DFT results

Task: estimate the DFT-PBEsol result for a neutral lithium interstitial defect in ordered Sn₀.₁Si₀.₄Ge₀.₅ (space group R3m) (30-atom supercell) (remark: doubtful: it relaxed to a cell whose proportions differ from the given one's by over 8%).
Answer: density of states within about 0.4 eV of the Fermi energy 0.202 states/eV per atom

Task: estimate the DFT-HSE06 result for the (11-20) surface of CoPdNi4 (space group P3m1) (5.1 Å film) (remark: doubtful: the run may have ended in a false, metastable or unconverged electronic or spin state).
Answer: WF 4.26 eV

Task: estimate the rVV10 result for Ta₂PdS₆ (space group C2/m).
Answer: atomic volume 20.0 Å³ per atom
As measured, it has a volume of 19.25 Å³/atom (diffraction).

Q: What does DFT (LDA) give for bromine incorporated on the oxygen sublattice (site 3 of 4) in lanthanum tantalate (space group Cmc2₁) (1-in-16 replacement) (remark: doubtful: it includes the strain energy of another functional's geometry)?
A: The energy of substitution is 5.41 eV.

Q: What does DFT-PBEsol give for Fe₂HfF₈ (space group I4̄2m)?
A: The net magnetic moment μ is 0.73 μ_B/atom.

Task: estimate the PET-MAD-S 1.6 (machine-learned potential) result for gallium incorporated on the silicon sublattice in K₂SiAs₂ (space group Ibam) (1-in-10 replacement).
Answer: energy of substitution -0.14 eV

Q: What does HISS give for chlorine incorporated on the fluorine sublattice (site 2 of 6) in BaRh₂F₁₂ (space group P1̄) (1-in-24 replacement) (remark: doubtful)?
A: The calculated largest E_g near the Fermi energy is 1.825 eV.

Task: estimate the r²SCAN+D3(BJ) result for a neutral S interstitial in Tl2Au4S3 (space group Pmmn) (36-atom cell, from the pure elements).
Answer: formation energy E_f 0.80 eV

Task: estimate the PET-OMat-S (machine-learned potential) result for WNi₂Si₃ (space group Pmc2₁).
Answer: Debye temperature Θ_D from the average sound velocity 470.2 K

Q: What does MACE-MPA-0 (machine-learned potential) give for a sheet of SnSb3Te6 (space group Cm) (1 layer) (remark: doubtful: it includes the strain energy of another functional's geometry)?
A: The ΔH_f is -0.17 eV/atom.

Task: estimate the DFT-HSE06 result for the (100) surface of Sr2GdO4 (space group Pbam) (12.2 Å film) (remark: doubtful: it includes the strain energy of another functional's geometry).
Answer: surface energy 1.24 J/m^2

Task: estimate the DFT-PBEsol result for K₂TlPO₄ (space group Imm2).
Answer: calculated energy gap 3.72 eV

Task: estimate the DFT-PBEsol result for the (100) face of La₃Pt₃Ni (space group Imm2) (4.0 Å thick layer).
Answer: calculated energy gap 0.00 eV

Q: What does DFT-HSE06 give for the (101̄1) face of Ta₂Mo₅ (space group R3̄m) (3.8 Å thick layer)?
A: The WF is 4.13 eV.

Q: What does DFT-HSE06 give for ZrTi3V2C6 (space group C2/m)?
A: The calculated energy gap is 0.00 eV.

Task: estimate the vdW-DF result for a neutral lanthanum-site vacancy (10-fold site) in La₅Pd₅Zn₂ (space group C2/m) (pure-element reservoirs, 36-atom supercell) (remark: doubtful: it includes the strain energy of another functional's geometry).
Answer: formation energy E_f 1.72 eV

Q: What does r²SCAN+SOC give for lithium incorporated on the copper sublattice (site 1 of 3) in Pt₃Cu₅ (space group Cmmm) (1-in-20 replacement)?
A: The density of states within about 0.4 eV of the Fermi energy is 0.638 states/eV per atom.

Task: estimate the MACE-MPA-0 (machine-learned potential) result for cubic CaSiO3 perovskite (space group Pm-3m).
Answer: speed of sound (longitudinal, polycrystalline) 10.46 km s⁻¹, v_t (polycrystal) 6.416 km s⁻¹ and Debye temperature Θ_D from the average sound velocity 1001 K
In experiments on CaSiO3 (wollastonite, P-1), the longitudinal speed of sound is 7.48 km/s, the transverse speed of sound is 4.26 km/s and the Debye temperature is 594 K (from elastic constants).

Task: estimate the DFT-HSE06 result for Ge substituting for P (next to 3 Ga and 1 In) in InGa2P3 (space group P2) (1 in 12).
Answer: calculated largest E_g near the Fermi energy 1.288 eV and calculated gap between the highest occupied and lowest unoccupied levels 0.000 eV

Task: estimate the WC result for LaYAgCu (space group F4̄3m).
Answer: calculated energy gap 0.00 eV

Task: estimate the r²SCAN+D3(BJ)-ATM result for the (100) surface of Ga5As4Sb (space group I-4) (4.5 Å film) (remark: doubtful: it includes the strain energy of another functional's geometry).
Answer: surface energy 1.24 J/m^2

Q: What does DFT-r2SCAN give for titanium incorporated on the indium sublattice (site 8 of 8) in ordered InAs₀.₆₂₅Sb₀.₃₇₅ (space group Pm) (1-in-16 replacement)?
A: The lattice constant a is 6.258 Å, the lattice constant b is 4.433 Å, the unit-cell edge length c is 17.70 Å, the ⟨d_NN⟩ (dopant site, 4-fold coordination) is 2.598 Å and the relative change in volume per atom is -0.743 %.

Task: estimate the DFT-HSE06 result for the (001) surface of ScNbGe (space group I4/mmm) (22.2 Å film).
Answer: density of states within about 0.2 eV of the Fermi energy 0.635 states/eV per atom

Q: What does DFT-r2SCAN give for the (100) surface of Ba2YTaO6 (space group I4/m) (8.9 Å film)?
A: The ionization potential is 5.76 eV.

Task: estimate the DFT-r2SCAN result for the (100) face of LaY₂In (space group I4̄m2) (7.1 Å thick layer).
Answer: surface energy 0.92 J/m^2

Task: estimate the DFT-r2SCAN result for AgTlSnF6 (space group P312).
Answer: lattice constant a 6.071 Å and unit-cell edge length c 5.354 Å

Q: What does DFT-PBEsol give for silicon incorporated on the arsenic sublattice (site 3 of 3) in Al₅BN₃As₃ (space group P3m1) (1-in-12 replacement)?
A: The energy of substitution is 0.79 eV.

Q: What does DFT-PBEsol give for antimony incorporated on the palladium sublattice (9-fold site) in Pd₃S (space group Cmcm) (1-in-24 replacement)?
A: The energy of substitution is 0.57 eV.

Task: estimate the r²SCAN+SOC result for the (100) face of TaPd (space group P4/nmm) (6.6 Å thick layer).
Answer: WF 4.00 eV

Q: What does DFT-PBEsol give for WSiC2 (space group R3m)?
A: The atomic volume is 11.5 Å³ per atom.

Task: estimate the DFT-PBEsol result for the (001) surface of Sc6FeZn5 (space group Immm) (6.9 Å film).
Answer: WF 3.82 eV

Q: What does PET-MAD-S 1.6 (machine-learned potential) give for the (100) face of CaTaIr (space group P4/nmm) (11.1 Å thick layer)?
A: The surface energy is 1.69 J/m^2.